DFT results

At the PET-OMat-S (machine-learned potential) level, LiInHf₂O₆ (space group Pmm2, #25) shows a mean atomic volume of 15 Å^3/atom.
At the GFN1-xTB (tight binding) level, SiGe (space group P2₁/m, #11) (+2% isotropic strain within the (001) plane) shows a mean atomic volume of 24 Å^3/atom.
According to DFT (PBE), TiCoGa₅ (space group P4/mmm, #123) (uniaxially strained by -1% along [001]) has a mean atomic volume of 15 Å^3/atom.
According to DFT (PBE), Na₇Mn₂Sb₅ (space group P2₁/m, #11) has a mean atomic volume of 27 Å^3/atom.
According to r2SCAN meta-GGA, YAlO3 (space group R-3c) has a mean atomic volume of 10 Å^3/atom. Experimentally, YAlO3 (P63/mmc) has a volume of 12.34 Å³/atom (diffraction).
According to DFT (PBEsol), Bi₂RuFeO₆ (space group C2/m, #12) (at a pressure of 3 GPa) (remark: doubtful) has a mean atomic volume of 12 Å^3/atom.
According to SevenNet-0 (machine-learned potential), lithium hexafluorostannate (space group P3̄1m, #162) (uniaxially strained by +0.5% along [112̄0]) has a mean atomic volume of 11 Å^3/atom.
At the DFT (PBE) level, V₃PtB₃ (space group Cmcm, #63) shows a mean atomic volume of 10 Å^3/atom.
According to LAK, InGaPAs (space group P-4m2) (+0.75% biaxial strain in the (001) plane) has a mean atomic volume of 25 Å^3/atom.
At the DFT (PBEsol) level, HgMnTe₂ (space group Cm, #8) shows a mean atomic volume of 32 Å^3/atom.
At the PET-OMat-S (machine-learned potential) level, rhombohedral KNbO3 (space group R3m) shows a mean atomic volume of 14 Å^3/atom. In experiments on KNbO3 (P4mm), the volume is 12.98 Å³/atom (diffraction).
At the MACE-MPA-0+D3(BJ) (machine-learned potential) level, PrBiTe₂Cl₂ (space group P4mm, #99) (uniaxially strained by +1% along [110]) shows a mean atomic volume of 28 Å^3/atom.
According to DFT (PBE), Gd2MnAlO6 (space group R-3) (at 8 GPa) has a mean atomic volume of 11 Å^3/atom.
According to GFN1-xTB (tight binding), SnSi₄C₅ (space group P3m1, #156) has a mean atomic volume of 12 Å^3/atom.
According to DFT (PBE), TiTaNbCo₉ (space group P4mm, #99) has a mean atomic volume of 12 Å^3/atom.
According to DFT-LDA, Ga₃AlN₄ (space group Pm, #6) (at a pressure of 4 GPa) has a mean atomic volume of 11 Å^3/atom.
According to r2SCAN meta-GGA, Ga₂BAs₃ (space group P3m1, #156) (+1% isotropic strain within the (0001) plane) has a mean atomic volume of 20 Å^3/atom.
According to DFT (PBEsol), Sn₂HfZrO₆ (space group Fm3̄m, #225) has a mean atomic volume of 14 Å^3/atom.
At the LAK level, rocksalt tin monoselenide (space group Fm3̄m, #225) shows a mean atomic volume of 29 Å^3/atom. In experiments on SnSe (Fm-3m), the volume is 27.27 Å³/atom (diffraction).
At the DFT (PBEsol) level, palladium shows a mean atomic volume of 15 Å^3/atom. Measurements on Pd (Fm-3m) find a volume of 14.75 Å³/atom (diffraction).
At the PET-MAD-S 1.6 (machine-learned potential) level, SiGe₅ (space group I4̄m2, #119) shows a mean atomic volume of 22 Å^3/atom.
At the PET-MAD-S 1.6 (machine-learned potential) level, W₄Hf₃Si₅ (space group Cm, #8) shows a mean atomic volume of 17 Å^3/atom.
According to DFT (PBEsol), Sc₂InN₃ (space group P3̄m1, #164) has a mean atomic volume of 12 Å^3/atom.
According to r2SCAN meta-GGA, PtNiSi₂ (space group Pmc2₁, #26) (at a pressure of 10 GPa) has a mean atomic volume of 13 Å^3/atom.
According to DFT (PBEsol), InBNP (space group P3m1, #156) has a mean atomic volume of 14 Å^3/atom.
According to PBE+U, Cd2FeGe2O7 (space group P-421m) has a mean atomic volume of 14 Å^3/atom.
At the r2SCAN meta-GGA level, SiGe₇ (space group Pmm2, #25) shows a mean atomic volume of 22 Å^3/atom.
According to DFT-LDA, B1 indium(III) nitride has a mean atomic volume of 12 Å^3/atom. Experiment gives InN (P63mc) a volume of 15.39 Å³/atom (diffraction).
At the DFT (PBE) level, FeCo₂Ni (space group P4/mmm, #123) shows a mean atomic volume of 11 Å^3/atom.
At the PET-OMAD-S (machine-learned potential) level, Al3GaSb4 (space group P-43m) shows a mean atomic volume of 29 Å^3/atom.
At the DFT-LDA level, TaNbN₂ (space group P6̄m2, #187) (uniaxially strained by +1.5% along [112̄0]) shows a mean atomic volume of 11 Å^3/atom.
At the PET-OMat-S+D3(BJ) (machine-learned potential) level, BaTiO3 (space group Amm2) shows a mean atomic volume of 13 Å^3/atom. In the lab, it shows a volume of 12.87 Å³/atom (diffraction).